Computed values

formula	space group	case	method	result	lab value
Sc4GaN3	P63/mmc	-	r2SCAN	volume 13.5 Å³ per atom	-
tetragonal InPd5Ti3	P4/nmm	-	r2SCAN	calculated band gap 0.00 eV	-
cubic Al2IrMg	Fm-3m	-	r²SCAN+rVV10	energy of formation -0.54 eV per atom	-
hexagonal NbRbSeS	P6_3mc	-	r²SCAN+rVV10	volume 22.3 Å³ per atom	-
tetragonal MoO3	I4_1/a	-	HSE06	calculated least direct gap 2.65 eV	MoO3 (orthorhombic alpha-MoO3, Pnma): smallest direct gap = 3.2 eV (nanostructure, diffuse reflectance spectroscopy)
monoclinic MoTl2O4	C2	-	r²SCAN+rVV10	volume 18.6 Å³ per atom	MoTl2O4 (P-3m1): volume = 19.68 Å³/atom (350 K, diffraction)
triclinic GdSb17As6TeS35	P1	-	r²SCAN+rVV10	density 4.42 g/cm³; energy above competing phases 28 meV/atom; cohesive energy 3.34 eV/atom	-
monoclinic AlAgP2S6	C2	-	r²SCAN+rVV10	density 3.18 g/cm³; energy above competing phases -14 meV/atom; cohesive energy 3.78 eV/atom	-
cubic Cu7Ni	Fm-3m	-	r2SCAN	density 9.27 g/cm³; energy above competing phases 6 meV/atom; cohesive energy 3.98 eV/atom; states at Fermi level 0.30 per eV per atom	-
trigonal Ti4Au2N3	P-3m1	-	a learned potential, on a structure that the potential relaxed and DFT didn't	volume by a learned potential, on a structure that it relaxed and DFT didn't 11.89 Å³ per atom; formation energy by a learned potential, on a structure that it relaxed and DFT didn't -1.305 eV per atom; energy above rivals by a learned potential, on a structure that it relaxed and DFT didn't 44 meV per atom	-
orthorhombic InBiSrBaS5 (021)	Cmc2_1	-	r²SCAN+rVV10	surface energy 0.71 J/m²	-
cubic TaTi3C4 (100)	Pm-3m	slab: large	RPBE	adsorption energy of H by RPBE -0.26 eV	-
tetragonal TaNa3O4	P4_122	-	r2SCAN	shear modulus 52.9 GPa; Young's modulus 130 GPa	-
Tm6RuTe2	P-62m	-	r2SCAN	volume 25.4 Å³ per atom	-
Li2CdSnS4	P21	-	r²SCAN+rVV10	volume 23.2 Å³ per atom	Li2CdSnS4 (Pmn21): volume = 22.48 Å³/atom (296 K, diffraction)
orthorhombic FeMnSi (210)	Pnma	-	r2SCAN	work function 4.75 eV	-